Simulation summary

At the MACE-MPA-0 (machine-learned potential) level, MoMn (space group Pm-3m) shows an atomic volume of 13.2 Å^3/atom. At the PBE level, rhombohedral Ge2MgO6Zn (space group R3) shows an atomic volume of 10.4 Å^3/atom. At the MACE-MPA-0 (machine-learned potential) level, tetragonal O4RuTi (space group P-421m) ((100) plane strained biaxially by +0.5%) shows an atomic volume of 10.8 Å^3/atom. At the r²SCAN+D4 level, nevskite (BiSe) shows an atomic volume of 30.1 Å^3/atom. As measured, BiSe (Fm-3m) has a volume of 26.87 Å³/atom (diffraction). According to PBEsol, trigonal MoSiSn (space group P3212) ((0001) plane strained biaxially by -1%) has an atomic volume of 16.0 Å^3/atom. At the r²SCAN+D4 level, demicheleite-(Br) (BiSBr) (space group Pnma) (+1% biaxial strain in the (010) plane) shows an atomic volume of 28.1 Å^3/atom. Measurements on unstrained BiSBr (Pnma) find a volume of 26.00 Å³/atom (diffraction). According to MS2, hexagonal close-packed Ta has an atomic volume of 18.1 Å^3/atom. In experiments on Ta (P-421m), the volume is 18.41 Å³/atom (diffraction). According to rigid-ion Morse (force field), tetragonal BaO6SnSrTi (space group P4mm) has an atomic volume of 13.1 Å^3/atom.